Calculated properties

With WC, we obtain for MgInAl [Imma] (remark: doubtful) a mean density of states in a window of roughly ±0.2 eV centred on E_F of 0.398 states/eV per atom.
As measured, SrZnO2 (Pnma) has a band gap of 3.95 eV (nanostructure, optical absorption edge). Calculations on SrZnO₂ [R-3m, no. 166] (+1.2% biaxial strain in the (0001) plane) with PBEsol+D3(BJ) yield a calculated direct band gap of 2.986 eV.
Calculations on W₂MoSi [Ama2, no. 40] (on the lattice of V2MoSi) with r²SCAN yield an EPC constant λ of 0.358 and a mean free path of electrons at 300 K of 10.61 nm.
Calculations on In₃AlP₃Sb [Pmm2, no. 25] with HSE06 yield a calculated band gap E_g of 1.20 eV.
With PET-OMAD-S (machine-learned potential), we obtain for Ag₈CuNi [Cmmm, no. 65] (-3% biaxial strain in the (001) plane) a lowest Γ-point phonon frequency excluding acoustic modes (imaginary reported as negative) of 70.13 cm⁻¹.
With r2SCAN+SOC, we obtain for V₄InGa [C2/m, no. 12] a calculated band gap E_g of 0.00 eV.
With r²SCAN, we obtain for Ti₄SiC₂As [P-6m2, no. 187] a V/N of 13.1 Å^3/atom.
Calculations on Ta₅VCN₅ [P3m1, no. 156] with PBEsol+DMFT yield a largest persistent d-electron local moment in the paramagnet of 0.000 μ_B, a largest instantaneous d-shell moment m_inst of 1.689 μ_B and a quasiparticle mass enhancement factor m*/m_b of 1.021.
Calculations on AlTaPt₂ [Pmm2, no. 25] with PBEsol yield a formation energy from the elements of -0.74 eV atom⁻¹.
With LDA, we obtain for Ti₆PdIn [Pm-3, no. 200] a calculated band gap E_g of 0.00 eV.
When CaO (Fm-3m) is measured, the volume is 13.94 Å³/atom (298 K, diffraction). Calculations on CaO [P63/mmc] with r²SCAN yield a V/N of 13.7 Å^3/atom.
With EAM (force field), we obtain for Ag₃CuAl₂ [P3m1, no. 156] a lowest Γ-point phonon frequency excluding acoustic modes (imaginary reported as negative) of 36.24 cm⁻¹.
Calculations on CoB [Cmcm, no. 63] with r²SCAN (remark: without LO-TO splitting) yield an ω_max(Γ) of 711 cm⁻¹.
With PBEsol+SOC, we obtain for CuSiO₃ [Pmma, no. 51] (-3% uniaxial strain along [010]) (remark: not the ground state) a maximum atom-resolved spin moment of 0.631 μ_B and a magnitude of the largest atomic orbital magnetic moment of 0.062 μ_B.
With mBEEF, we obtain for ZrNi₂Si₂ [I4/mmm, no. 139] a formation energy from the elements of -0.82 eV atom⁻¹.
Calculations on BaTeF6 [C2/m] with PBEsol (remark: doubtful) yield a low-frequency dielectric constant of 8.4.
Calculations on NbWMo₂ [F-43m, no. 216] with PBEsol yield a calculated band gap E_g of 0.00 eV.
With PET-OMat-S+D3(BJ) (machine-learned potential), we obtain for Al₃As₂P [P3m1, no. 156] a V/N of 21.9 Å^3/atom.
Calculations on MnFe₂Co₃ [P4/mmm, no. 123] (-1.2% biaxial strain in the (110) plane) with HSE06 yield a net spin moment of 2.37 μB/atom.
As measured, SnO2 (P42/mnm) has a volume of 11.91 Å³/atom (diffraction). Calculations on fluorite-type SnO₂ with r²SCAN yield a V/N of 10.8 Å^3/atom.
Calculations on SrZn2Ge2 [C2/m] with SCAN yield a mean density of states in a window of roughly ±0.2 eV centred on E_F of 0.146 states/eV per atom.
Calculations on MgPt₂Ga [P4/mmm, no. 123] with HSE06 yield a formation energy from the elements of -0.92 eV atom⁻¹.
With HSEsol, we obtain for marcasite IrN₂ a mean density of states in a window of roughly ±0.2 eV centred on E_F of 0.276 states/eV per atom.
With SCAN+rVV10, we obtain for Y2ScGaN4 [Pmmm] a calculated band gap E_g of 0.85 eV.
Calculations on Zr₂GaN [R3m, no. 160] with vdW-DF3-opt2 yield a V/N of 16.0 Å^3/atom.
Experimentally, LaGa2 (P6/mmm) has a volume of 23.79 Å³/atom (diffraction). Calculations on LaGa₂ [Fd-3m, no. 227] with PBEsol yield a V/N of 20.9 Å^3/atom.
With r²SCAN, we obtain for CoAu₂CuSn₂ [Immm, no. 71] (+1.5% uniaxial strain along [100]) (remark: not the ground state; doubtful) an E(ε) − E(0) of -11.27 meV per atom and a uniaxial normal stress (compression negative) of -1.472 GPa.
Calculations on HfZrS₄ [P2/m, no. 10] (-2.4% biaxial strain in the (001) plane, other dimensions held) with rev-vdW-DF2 yield a calculated direct band gap of 0.813 eV.
Calculations on SnPtO₄ [P2/m, no. 10] with LAK (remark: doubtful) yield a directionally averaged hole effective mass (harmonic mean) of 1.645 m₀.
With HSE06, we obtain for MoIrGeSi [Cmmm, no. 65] a mean density of states in a window of roughly ±0.2 eV centred on E_F of 0.394 states/eV per atom.
Calculations on V₃Ru [Immm, no. 71] (on the lattice of Nb3Ru) with r²SCAN yield a lowest Γ-point phonon frequency excluding acoustic modes (imaginary reported as negative) of 95.29 cm⁻¹.
Calculations on Y₆NbS₁₂ [R-3, no. 148] with r²SCAN yield a mean density of states in a window of roughly ±0.4 eV centred on E_F of 0.491 states/eV per atom.